Computed values

crystal  space group  system  method  remark  result  observed
ordered Hf$_{0.5}$Zr$_{0.5}$S$_{2}$  -  neutral Hf monovacancy (V$_{Hf}$) in a sheet, 24-atom cell  HSE06 hybrid DFT  -  calculated widest DOS gap near the Fermi level E$_{F}$ 2.057 eV; calculated energy of the lowest unoccupied state relative to the highest occupied state 2.057 eV  -
Y$_{2}$C$_{3}$N$_{6}$  #167  In-for-Y substitution (In$_{Y}$), 1 in 8  DFT-LDA  -  calculated widest DOS gap near the Fermi level E$_{F}$ 3.200 eV; calculated energy of the lowest unoccupied state relative to the highest occupied state 3.200 eV  -
Ba$_{2}$TlNbO$_{6}$  #87  Hg-for-Tl substitution (Hg$_{Tl}$), 1 in 4  optB88-vdW  doubtful  calculated widest DOS gap near the Fermi level E$_{F}$ 1.325 eV  -
MgO2  Pa-3  -  r²SCAN0  -  calculated widest DOS gap near the Fermi level E$_{F}$ 7.924 eV; calculated energy of the lowest unoccupied state relative to the highest occupied state 7.924 eV  MgO2 (Pa-3): optical gap 4.41 eV (nanostructure, UV-Vis absorption)
In$_{3}$Ga$_{3}$PAs$_{5}$  #6  -  HSE06 hybrid DFT  -  calculated widest DOS gap near the Fermi level E$_{F}$ 0.857 eV; calculated energy of the lowest unoccupied state relative to the highest occupied state 0.857 eV  -
Sn$_{2}$PtS$_{3}$Se$_{3}$  #156  P-for-Se substitution (P$_{Se}$) (site 1 of 3), 1 in 12  HSE06+D3(BJ)  doubtful  calculated widest DOS gap near the Fermi level E$_{F}$ 0.600 eV  -
Lu$_{2}$AlNbO$_{7}$  #8  neutral O monovacancy (V$_{O}$) (site 2 of 5), 33-atom cell  AK13  -  calculated widest DOS gap near the Fermi level E$_{F}$ 2.382 eV; calculated energy of the lowest unoccupied state relative to the highest occupied state 1.940 eV  -
ScInSe$_{2}$  #166  -  r²SCANh  -  calculated widest DOS gap near the Fermi level E$_{F}$ 0.794 eV; calculated energy of the lowest unoccupied state relative to the highest occupied state 0.794 eV  -
Y$_{3}$Sc$_{4}$AlN$_{8}$  #3  neutral N monovacancy (V$_{N}$) (next to 1 Al, 2 Sc and 3 Y), 32-atom cell  r2SCAN meta-GGA  -  calculated widest DOS gap near the Fermi level E$_{F}$ 0.378 eV; calculated energy of the lowest unoccupied state relative to the highest occupied state 0.000 eV  -
scheelite calcium tungstate  -  -  DD-r²SCANH  -  calculated widest DOS gap near the Fermi level E$_{F}$ 6.994 eV; calculated energy of the lowest unoccupied state relative to the highest occupied state 6.994 eV  -
chalcopyrite-type zinc silicon phosphide  -  Pb-for-Si substitution (Pb$_{Si}$), 25% Pb  r²SCAN0  -  calculated widest DOS gap near the Fermi level E$_{F}$ 2.318 eV; calculated energy of the lowest unoccupied state relative to the highest occupied state 2.318 eV  undoped ZnSiP2 (chalcopyrite, I-42d): band gap 2.07 eV
Cs$_{3}$PoSe  #174  As-for-Po substitution (As$_{Po}$) (site 2 of 2), 1 in 6  r2SCAN meta-GGA  -  calculated widest DOS gap near the Fermi level E$_{F}$ 0.643 eV; calculated energy of the lowest unoccupied state relative to the highest occupied state 0.000 eV  -